We ran r2SCAN on Ta4WRu (P4/mmm) and found that its formation energy is -0.3 eV/atom.
We ran r2SCAN on AuRh3Y4 (P4/mmm) and found that its formation energy is -0.9 eV/atom.
When PbRbBr2Cl (I4/mcm) is calculated with r²SCAN+rVV10, the formation energy is -1.5 eV/atom.
We ran r²SCAN+rVV10 on CuTlRbBr6 (P1) and found that its formation energy is -0.8 eV/atom.
When WNb2 (I4/mmm) is calculated with r2SCAN, the formation energy is 0.0 eV/atom.
When GaCoSr2N (P4/mmm) is calculated with r2SCAN, the formation energy is -0.5 eV/atom.
When SnSc2Se4 (Cmcm) is calculated with r2SCAN, the formation energy is -1.5 eV/atom.
We ran r²SCAN+rVV10 on Bi5O7F (P-1) and found that its formation energy is -1.5 eV/atom.
We ran r2SCAN on La3Mg4Pd4 (Immm) and found that its formation energy is -0.7 eV/atom.
When AcRhSbO (P4/nmm) is calculated with r2SCAN, the formation energy is -2.0 eV/atom.
When CsInGa2I8 (R-3) is calculated with r²SCAN+rVV10, the formation energy is -0.8 eV/atom.
We ran r2SCAN on ZnIr3 (I4/mmm) and found that its formation energy is -0.1 eV/atom.
When GaAu6Sr2Si (R-3m) is calculated with r2SCAN, the formation energy is -0.5 eV/atom.
When C18H20CuN2O10S2 (P-1) is calculated with r²SCAN+rVV10, the formation energy is -0.4 eV/atom.
When Lu2LiSe3 (Immm) is calculated with r2SCAN, the formation energy is -1.9 eV/atom.
When AgYCaSe3 (Cmcm) is calculated with r2SCAN, the formation energy is -1.7 eV/atom.
We ran r2SCAN on HgAgGd2 (Fm-3m) and found that its formation energy is -0.4 eV/atom.
We ran r²SCAN+rVV10 on C6H2Br2Cl3NO (P21/c) and found that its formation energy is -0.1 eV/atom.
When CuPt5W4 (P4/mmm) is calculated with r2SCAN, the formation energy is -0.2 eV/atom.
When YPt2Au (P4/mmm) is calculated with r2SCAN, the formation energy is -1.0 eV/atom.
We ran r²SCAN+U+rVV10 on Ti3PoCl7 (P3m1) and found that its formation energy is -1.7 eV/atom.
We ran r²SCAN+rVV10 on IrLa6Sb2 (P-62m) and found that its formation energy is -0.9 eV/atom.
When Nb4GaB2P (P-6m2) is calculated with r2SCAN, the formation energy is -0.7 eV/atom.
We ran r²SCAN+rVV10 on HgPb2O2IBr (Cm) and found that its formation energy is -1.0 eV/atom.
When MnPb2SrCl8 (P2/m) is calculated with r²SCAN+U+rVV10, the formation energy is -1.7 eV/atom.
When NiRuZnGa (Pmmm) is calculated with r2SCAN, the formation energy is -0.3 eV/atom.
When MnKPO3F3 (P21/c) is calculated with r²SCAN+U, the formation energy is -2.7 eV/atom.
We ran r2SCAN on CaAg2 (Imma) and found that its formation energy is -0.3 eV/atom. Experimentally, it has a formation enthalpy of -72.31 kJ/mol (KHg2 type, solution calorimetry).
We ran r2SCAN on NpY4P5 (Immm) and found that its formation energy is -1.8 eV/atom.
When VAg2CsSe4 (Ama2) is calculated with r²SCAN+rVV10, the formation energy is -0.7 eV/atom.
We ran r2SCAN on Ta3W2Rh (P4/mmm) and found that its formation energy is -0.2 eV/atom.
We ran r2SCAN on Ca3Mg7Zn2 (R-3m) and found that its formation energy is -0.1 eV/atom.